DFT results

formula & space group & theory & estimated Ce³⁺ Stokes shift [eV] & estimated FWHM of each of the two Ce³⁺ emission bands at 300 K [meV] \\
\hline
Ca3Al2Si3O12 & Ia-3d & an estimate of Ce³⁺'s light (r2SCAN+U ΔSCF and a learned potential's force constants) & 0.24 & 213 \\
CaLuYO4 & #62 & an estimate of Ce³⁺'s light (PBEsol ΔSCF and a learned potential's force constants) & 0.31 & 236 \\